When SnPbSeTe (P6_3mc) is calculated with M06-SX, the computed band gap is 0.83 eV. When tetragonal BaO2 (I4/mmm) (-0.75% uniaxial strain along [110]) is calculated with LDA, the volume is 15.4 Å³/atom. When unstrained BaO2 (I4/mmm) is measured, the volume is 16.52 Å³/atom (diffraction). We ran mTASK on CaPbCdO2Br2 (Cm) (remark: doubtful) and found that its hole mass (harmonic mean over directions) is 1.100 m_e. We ran WC on Al4AsSb3 (P-4m2) and found that its computed band gap is 0.81 eV. When Ca2MnN2 (C2/m) is calculated with MACE-MPA-0 (machine-learned potential) (remark: without LO-TO splitting), the highest zone-center phonon is 563 cm-1. We ran r2SCAN on WP (P-6m2) and found that its elastic Debye temperature is 481.3 K. In the lab, WP (Pnma) shows a Debye temperature of 472 K (single crystal, calorimetric, low-temperature specific heat). We ran LDA on GeCl2 (germanium dichloride) (P2_12_12_1) and found that its volume is 24.2 Å³/atom. When TaWNb2S8 (P3m1) is calculated with rVV10 (remark: without LO-TO splitting), the highest zone-center phonon is 395 cm-1.